First-principles data

ordered Hf0.25Zr0.75O2 (C222), +1.5% biaxial strain in the (001) plane by DFT-PBE -> a-axis lattice constant 5.782 angstrom, b-axis lattice constant 10.89 angstrom, unit-cell parameter c 5.590 angstrom, D_calc 5.473 g/cm^3, nearest-neighbor distance averaged over all atoms 2.082 angstrom, minimum distance from Hf to its nearest neighbors 2.078 angstrom
hexagonal BN, at 4 GPa by rev-vdW-DF2 -> a-axis lattice constant 2.501 angstrom, unit-cell parameter c 6.083 angstrom, D_calc 2.502 g/cm^3, nearest-neighbor distance averaged over all atoms 1.444 angstrom, minimum distance from B to its nearest neighbors 1.444 angstrom, distance from B to its farthest first-shell neighbor 1.444 angstrom; vs expt.: BN (graphite-like, P63/mmc) at ambient pressure: density 2.25 g/cm³ (crystal specific gravity); BN (hexagonal (h-BN), P63/mmc) at ambient pressure: a = 2.5, c = 6.6 Å
CoPtSi4 (R-3m), at 10 GPa by DFT-r2SCAN -> a-axis lattice constant 3.800 angstrom, unit-cell parameter c 19.33 angstrom, D_calc 7.548 g/cm^3, nearest-neighbor distance averaged over all atoms 2.278 angstrom, mean distance d_avg of the 8 nearest atoms from the Pt site 2.440 angstrom
HfTi3Si4 (Pmmm), +1% uniaxial strain along [010] by DFT-PBEsol -> a-axis lattice constant 3.667 angstrom, b-axis lattice constant 4.277 angstrom, unit-cell parameter c 7.601 angstrom, D_calc 6.051 g/cm^3, nearest-neighbor distance averaged over all atoms 2.621 angstrom, minimum distance from Si to its nearest neighbors 2.591 angstrom
Sn2Cu3Ag3 (Pm), +3% biaxial strain in the (001) plane by DFT-PBEsol -> a-axis lattice constant 5.223 angstrom, b-axis lattice constant 4.654 angstrom, unit-cell parameter c 5.485 angstrom, D_calc 9.369 g/cm^3, nearest-neighbor distance averaged over all atoms 2.712 angstrom, minimum distance from Sn to its nearest neighbors 2.702 angstrom
ScGe2SbTe5 (P3m1), -0.5% biaxial strain in the (0001) plane by rev-vdW-DF2 -> a-axis lattice constant 4.195 angstrom, unit-cell parameter c 17.11 angstrom, D_calc 6.050 g/cm^3, nearest-neighbor distance averaged over all atoms 2.924 angstrom, minimum distance from Ge to its nearest neighbors 2.897 angstrom, distance from Ge to its farthest first-shell neighbor 3.095 angstrom
NiCrBaO4 (Pmmn) by PBE+U -> a-axis lattice constant 5.973 angstrom, b-axis lattice constant 12.24 angstrom, unit-cell parameter c 5.281 angstrom
PbGe4 (I-4m2), +1.2% biaxial strain in the (001) plane by DFT-PBEsol -> a-axis lattice constant 4.230 angstrom, unit-cell parameter c 29.64 angstrom, D_calc 6.235 g/cm^3, nearest-neighbor distance averaged over all atoms 2.548 angstrom, minimum distance from Pb to its nearest neighbors 2.692 angstrom, distance from Pb to its farthest first-shell neighbor 2.694 angstrom
CdAu4K2S4 (Ibam), +0.5% biaxial strain in the (010) plane by DFT-PBE -> a-axis lattice constant 7.123 angstrom, b-axis lattice constant 10.82 angstrom, unit-cell parameter c 14.91 angstrom, D_calc 6.397 g/cm^3, nearest-neighbor distance averaged over all atoms 2.537 angstrom, minimum distance from S to its nearest neighbors 2.327 angstrom; vs expt.: CdAu4K2S4 (Ibam): a = 6.973, b = 10.568, c = 14.69 Å (diffraction, on the paper's own axes)
Ga6SeS5 (Cm), +1% biaxial strain in the (100) plane by PBE+D3(BJ) -> a-axis lattice constant 15.64 angstrom, b-axis lattice constant 3.683 angstrom, unit-cell parameter c 11.56 angstrom, D_calc 4.037 g/cm^3, nearest-neighbor distance averaged over all atoms 2.371 angstrom, minimum distance from Ga to its nearest neighbors 2.351 angstrom
orthorhombic tridymite (SiO2) (C2221), +1% uniaxial strain along [010] by DFT-PBE -> a-axis lattice constant 5.047 angstrom, b-axis lattice constant 9.013 angstrom, unit-cell parameter c 8.362 angstrom, D_calc 2.098 g/cm^3, nearest-neighbor distance averaged over all atoms 1.621 angstrom, minimum distance from Si to its nearest neighbors 1.616 angstrom; vs expt.: SiO2 (C2221): a = 5.034, b = 8.755, c = 8.212 Å (diffraction, on the paper's own axes); unstrained SiO2 (α-tridymite, C2221): density 2.26 g/cm³
stannite SnCdCu2Se4 by DFT-PBEsol -> a-axis lattice constant 5.813 angstrom, unit-cell parameter c 11.41 angstrom, D_calc 5.808 g/cm^3, nearest-neighbor distance averaged over all atoms 2.451 angstrom; vs expt.: a = 5.814, c = 11.47 Å (stannite, 300 K), density 5.76 g/cm³ (tetragonal, experimental)
W3MoSSe7 (P3m1) by rev-vdW-DF2 -> a-axis lattice constant 3.285 angstrom, unit-cell parameter c 25.99 angstrom, D_calc 8.427 g/cm^3, nearest-neighbor distance averaged over all atoms 2.523 angstrom, minimum distance from S to its nearest neighbors 2.434 angstrom, distance from S to its farthest first-shell neighbor 2.434 angstrom
RbMnPtF5 (Imma) by PBE+U -> a-axis lattice constant 6.605 angstrom, b-axis lattice constant 7.703 angstrom, unit-cell parameter c 10.82 angstrom
GeSb2Te4 (I-4m2) by DFT-PBEsol -> a-axis lattice constant 6.017 angstrom, unit-cell parameter c 11.87 angstrom, D_calc 6.385 g/cm^3, nearest-neighbor distance averaged over all atoms 2.968 angstrom; vs expt.: GeSb2Te4 (stable, layered, R-3m): density 6.467 g/cm³ (calculated from lattice parameters)
ZnMnSe2 (C2/m), +1% biaxial strain in the (001) plane by DFT-PBEsol -> a-axis lattice constant 6.625 angstrom, b-axis lattice constant 3.800 angstrom, unit-cell parameter c 5.978 angstrom, D_calc 6.140 g/cm^3, nearest-neighbor distance averaged over all atoms 2.656 angstrom, minimum distance from Zn to its nearest neighbors 2.655 angstrom; vs expt.: unstrained Zn0.5Mn0.5Se (alloy, wurtzite, P63mc): density 4.7869 g/cm³ (X-ray density, X-ray diffraction)
Co2Fe (C2/m), -0.75% uniaxial strain along [001] by DFT-PBEsol -> a-axis lattice constant 10.88 angstrom, b-axis lattice constant 2.465 angstrom, unit-cell parameter c 4.890 angstrom, D_calc 9.036 g/cm^3, nearest-neighbor distance averaged over all atoms 2.418 angstrom, minimum distance from Co to its nearest neighbors 2.387 angstrom
PbTiBa2O6 (P4/mmm) by DFT-PBE -> a-axis lattice constant 4.194 angstrom, unit-cell parameter c 8.339 angstrom, D_calc 7.082 g/cm^3, nearest-neighbor distance averaged over all atoms 2.200 angstrom, minimum distance from O to its nearest neighbors 1.923 angstrom, distance from O to its farthest first-shell neighbor 2.097 angstrom
Sc2GeSiO7 (Cm), +1.5% biaxial strain in the (001) plane by DFT-PBEsol -> a-axis lattice constant 6.575 angstrom, b-axis lattice constant 8.742 angstrom, unit-cell parameter c 4.761 angstrom, D_calc 3.770 g/cm^3, nearest-neighbor distance averaged over all atoms 1.758 angstrom, minimum distance from Ge to its nearest neighbors 1.741 angstrom
Mo2WZrSe2Te6 (Pm), at 4 GPa by rev-vdW-DF2 -> a-axis lattice constant 6.081 angstrom, b-axis lattice constant 3.416 angstrom, unit-cell parameter c 13.38 angstrom, D_calc 8.307 g/cm^3, nearest-neighbor distance averaged over all atoms 2.654 angstrom, minimum distance from W to its nearest neighbors 2.557 angstrom
Ga16Co3Eu4 (P4/mmm) by PBE+U -> a-axis lattice constant 6.142 angstrom, unit-cell parameter c 11.40 angstrom
Si3Ge2Sn (P3m1), +1% biaxial strain in the (0001) plane by DFT-r2SCAN -> a-axis lattice constant 4.072 angstrom, unit-cell parameter c 9.851 angstrom, D_calc 4.087 g/cm^3, nearest-neighbor distance averaged over all atoms 2.416 angstrom, minimum distance from Si to its nearest neighbors 2.340 angstrom, distance from Si to its farthest first-shell neighbor 2.536 angstrom
orthorhombic ZnGeN2 (Pna21), +3% biaxial strain in the (001) plane by DFT-PBEsol -> a-axis lattice constant 5.623 angstrom, b-axis lattice constant 6.613 angstrom, unit-cell parameter c 5.118 angstrom, D_calc 5.795 g/cm^3, nearest-neighbor distance averaged over all atoms 1.929 angstrom, minimum distance from Zn to its nearest neighbors 2.042 angstrom; vs expt.: ZnGeN2 (Pna21): a = 5.45 Å (powder, neutron diffraction, on the paper's own axes)
Ga2ScBP4 (Pm), at 4 GPa by DFT-PBE -> a-axis lattice constant 6.274 angstrom, b-axis lattice constant 3.632 angstrom, unit-cell parameter c 6.537 angstrom, D_calc 3.558 g/cm^3, nearest-neighbor distance averaged over all atoms 2.182 angstrom, minimum distance from P to its nearest neighbors 1.977 angstrom